Simulation summary

Formula	Space group	System	Method	Remark	Result	experiment
monoclinic Ag₃Au₃Sn₂ intermetallic	Pm	-	PBEsol	-	mean distance from the Au site to its first shell of neighbours 2.960 Å	-
monoclinic GeSi₂N₄	Pm	biaxially strained by -0.8% in the (100) plane	PET-OMat-S+D3(BJ) (machine-learned potential)	-	energy relative to the unstrained cell 1.803 meV/atom; mean in-plane stress, positive in tension -3.314 GPa	-
fcc Sc	-	-	PBE	-	Poisson's ratio (Hill average) 0.309; longitudinal speed of sound in a polycrystal 5.180 km/s; transverse speed of sound in a polycrystal 2.721 km/s; elastic Debye temperature 311.4 K	Sc (P63/mmc): Poisson's ratio = 0.279 (polycrystal, 295 K), longitudinal speed of sound = 5.57 km/s, transverse speed of sound = 3.07 km/s; Sc (hex, P63/mmc): Debye temperature = 359 K (low-temperature value)
orthorhombic barium hafnium titanium oxide Ba₃HfTi₂O₉	Cmm2	-	r2SCAN	-	calculated band gap 2.6 eV	-
monoclinic LiFeP₂O₇	P2₁	-	PBE	not the ground state	lattice constant a 4.923 Å; lattice constant b 8.237 Å; lattice constant c 7.042 Å; density 2.906 g/cm³; mean distance to the nearest neighbour 1.613 Å; β of the conventional cell 108.7 °	a = 4.823, b = 8.081, c = 6.942 Å (powder, diffraction, on the paper's own axes)
cubic Zr₄CN₃	Pm-3m	-	PBEsol	-	bulk modulus 262 GPa	-
monoclinic Ga₄PAs₂Sb	Pm	biaxially strained by -2.4% in the (001) plane	PBE	-	volume 24 Å³ per atom	-
cubic VCo₂Al intermetallic	Fm-3m	-	r2SCAN	-	net moment 0.5 μB per atom	saturation moment per atom = 0.4875 μB
monoclinic Li₃AuH₄O₄	Cm	-	PBEsol	-	calculated smallest direct gap 2.843 eV	-
rhombohedral aluminum scandium indium nitride Al₆ScInN₈	R-3m	biaxially strained by +2% in the (0001) plane	PBE	-	strain normal to the (0001) plane -0.502 %	-
trigonal W₂S₃Se	P3m1	-	GFN1-xTB (tight binding)	-	calculated band gap 1.6 eV	-
Zn2PBr	R3m	+1% biaxial strain in the (0001) plane	PBE+D3(BJ)	-	lowest optical phonon at the zone centre (negative if imaginary) 49.25 cm⁻¹	-